RuCo₂Ni₂Si₁₀ (No. 160), at 1.5 GPa by DFT (PBEsol) => lattice constant a 3.770 Å, lattice constant c 47.50 Å, density 5.258 g/cm³, mean distance to the nearest neighbour 2.293 Å, shortest distance from Ni to its first shell of neighbours 2.297 Å, longest distance from Ni to its first shell of neighbours 2.385 Å
Ba₂FeTaO₆ (barium iron tantalate) (No. 123) by DFT (PBE) => volume 14 Å³ per atom
SnWO5 (Cm), at 5 GPa by PET-OMat-S (machine-learned potential) => volume 13 Å³ per atom
MgCdZn₂O₄ (No. 38), ε_[010] = +1.5%, uniaxial by MACE-MPA-0+D3(BJ) (machine-learned potential) => volume 14 Å³ per atom
AlGaO3 (R-3), +3% biaxial strain in the (0001) plane by DFT-LDA => mean electron mass 0.30 electron masses
InSbSe₂Te (No. 160), (0001) in-plane biaxial strain of -2% by MACE-MPA-0+D3(BJ) (machine-learned potential) (remark: without LO-TO splitting) => top optical phonon 206 cm⁻¹
ordered FeS₀.₅Se₀.₅ (No. 187), at 2 GPa by r2SCAN+SOC => density of states within about 0.2 eV of the Fermi level 0.857 states/eV per atom, mean Fermi velocity 2.709 10⁵ m/s
YCd₄BiO₄ (No. 123) by DFT-LDA => elastic constant C44 28.07 GPa
Cd2HfSnO6 (R3) by MACE-MPA-0 (machine-learned potential) (remark: without LO-TO splitting) => top optical phonon 638 cm⁻¹
NiTiO3 (R3c) by WC => net moment 0.0 μB per atom [experimental value: NiTiO3 (R-3): saturation moment per atom 0.446 μB (in a saturating field, 1.5 K, pulsed-field magnetisation)]
β′-CuZn, at 10 GPa by DFT (PBE) => lattice constant a 2.890 Å, density 8.866 g/cm³, mean distance to the nearest neighbour 2.503 Å, shortest distance from Zn to its first shell of neighbours 2.503 Å, longest distance from Zn to its first shell of neighbours 2.503 Å, change in volume -6.813 % [experimental value: CuZn (CsCl type (B2), Pm-3m) at ambient pressure: a = 2.951 Å; CuZn (zhanghengite, Pm-3m) at ambient pressure: density 8.32 g/cm³ (calculated from X-ray cell)]
PdO (palladium oxide) (No. 225) by r2SCAN meta-GGA => density 8.973 g/cm³, mean distance to the nearest neighbour 2.246 Å, lattice constant a 4.492 Å, shortest distance from Pd to another atom 2.246 Å [experimental value: PdO (P42/mmc): density 8.31 g/cm³]
Y₂Cu₉Co₃As₇ (No. 174) by DFT (PBE) => energy of formation -0.2 eV per atom
ordered Sn₀.₅Si₀.₅O₂ (No. 4), at 2.5 GPa by DFT (PBEsol) => calculated smallest direct gap 2.661 eV
KGe₃P₃ (No. 26) by DFT (PBEsol) => mean electron mass 0.43 electron masses
ordered W₀.₅Mo₀.₅Se₂ (No. 187), (0001) in-plane biaxial strain of -2% by GFN1-xTB (tight binding) (remark: doubtful: it relaxed to a cell whose proportions differ from the given one's by over 8%) => lowest optical phonon at the zone centre (negative if imaginary) 22.84 cm⁻¹
HfSi₃O₈ (No. 5), ε_[001] = -1.6%, uniaxial by PET-OMAD-S (machine-learned potential) => energy relative to the unstrained cell 0.484 meV/atom, uniaxial stress, positive in tension -0.493 GPa
D019 YAl3 (P63/mmc), -2.4% biaxial strain in the (0001) plane by DFT (PBEsol) => density of states within about 0.2 eV of the Fermi level 0.444 states/eV per atom, mean in-plane stress, positive in tension -3.290 GPa
SnSi₃C₂Ge₂ (No. 8) by PET-MAD-S 1.6 (machine-learned potential) (remark: doubtful: it relaxed to a cell whose proportions differ from the given one's by over 8%) => bulk modulus 110 GPa
WMo (Cmme), +2% biaxial strain in the (010) plane by EAM (force field) => volume 16 Å³ per atom
IrAgCd₄Al₂ (No. 160), at 20 GPa by DFT (PBEsol) => volume 15 Å³ per atom
In₃GaSe₃S (No. 156) by PBE+D3(BJ) => lattice constant a 3.926 Å, lattice constant c 16.33 Å, density 5.205 g/cm³, mean distance to the nearest neighbour 2.585 Å, shortest distance from Se to its first shell of neighbours 2.525 Å, longest distance from Se to its first shell of neighbours 2.638 Å
TlNaH₂O₂ (No. 6) by DFT (PBEsol) => volume 14 Å³ per atom
KLaZr₂O₆ (No. 121), (001) plane strained biaxially by -3.6%, remaining dimensions unchanged by HSE06@PBE (remark: doubtful: the pseudopotential, basis or grid may have caused an error) => calculated smallest direct gap 6.019 eV